Computed values

Within PBEsol+D3, ordered In0.5Ga0.5P0.5As0.5 (P3m1) (remark: without LO-TO splitting) is found to have a highest-frequency Γ mode without LO–TO splitting of 330 cm^-1.
Within r²SCAN+D3(BJ), Ca2TlTaO6 (P4/mmm) is found to have a lowest zone-center optical phonon frequency (negative if imaginary) of -215.8 cm^-1.
GaB3N2P2 (P21/m) was studied in PBE+D3(BJ), where its ΔEf equals -0.06 eV per atom.
Within revTPSS, Pb4SnS5 (I4/mmm) is found to have a volume of 25.9 Å3/atom.
Within PBEsol, LiAgF2 (Cm) (under uniaxial strain of -2.4% in the [100] direction, other dimensions fixed) is found to have an elastic strain energy of 3.166 meV per atom and a tension-positive uniaxial stress of -2.909 GPa.
Within PBE, GeSi2O6 (C2) (under uniaxial strain of +2.4% in the [100] direction, other dimensions fixed) is found to have an electron effective mass of 0.55 m₀.
SbB3N4 (Imm2) was studied in GFN1-xTB (tight binding) (remark: without LO-TO splitting), where its highest-frequency Γ mode without LO–TO splitting equals 1601 cm^-1.
greenockite (CdS) was studied in LDA, where its E − EZB equals -0.97 meV per atom.
Within PBE, HfS (Fm-3m) is found to have a volume of 17.2 Å3/atom.
When GeS (orthorhombic, Pnma) is measured, the formation enthalpy is -69 kJ/mol. GeS (F-43m) was studied in vdW-DF-C09, where its ΔEf equals -0.13 eV per atom.
Within PBEsol, LaAgTi2O6 (P4/mmm) is found to have an electron effective mass of 0.59 m₀.
Within PW91, HfZr2O6 (C2) (-3% uniaxial strain parallel to [001]) is found to have a calculated energy band gap of 4.56 eV.
ordered Rb0.5Li0.5CuTe (P-3m1) was studied in LDA, where its calculated direct band gap equals 0.507 eV.
NiZrO3 (R-3) was studied in rigid-ion Morse (force field), where its volume equals 11.8 Å3/atom.
Within PBE, BaSnSO6 (F-43m) (remark: without LO-TO splitting) is found to have a highest-frequency Γ mode without LO–TO splitting of 677 cm^-1.
AuCuPb4Sn4 (C2) was studied in PET-OMat-S (machine-learned potential), where its lowest zone-center optical phonon frequency (negative if imaginary) equals 30.25 cm^-1.
Within PBE, GeSi2N4 (P21/m) (+2.4% uniaxial strain parallel to [001]) is found to have a longest Si bond length in the first coordination shell of 1.768 Å and an average strain perpendicular to the loading direction of -0.663 %.
FeBN2 (P-3m1) (at 4 GPa) was studied in rev-vdW-DF2, where its volume equals 9.0 Å3/atom.
Within WC, a two-dimensional structure of HfSe2 is found to have a ΔEf of -1.36 eV per atom.
B2 ZnTi (Pm-3m) was studied in LDA, where its Hill shear modulus equals 53.72 GPa, its VRH Young's modulus equals 143.1 GPa, its second-order elastic constant C11 equals 161.7 GPa, its second-order elastic constant C12 equals 132.4 GPa, its second-order elastic constant C44 equals 117.9 GPa and its Poisson's ratio from the Hill-averaged bulk and shear moduli equals 0.332.
As measured, SiC (F-43m) has a volume of 10.35 Å³/atom (diffraction). Within PBE+D3, 3C-SiC (F-43m) is found to have a volume of 10.5 Å3/atom.
Experimentally, HfSiO4 (I41/amd) has a formation enthalpy of -2050 kJ/mol, or -3.542 eV/atom (powder, 298 K, drop solution calorimetry). Within PBEsol, zircon-type HfSiO4 is found to have a ΔEf of -3.31 eV per atom.
Within HSE06@PBE, BiF3 (Pnma) is found to have a calculated direct band gap of 6.719 eV.
Ti2TaC2Si (P63mc) ((0001) in-plane biaxial strain of +0.75%) was studied in PBE, where its volume equals 12.4 Å3/atom.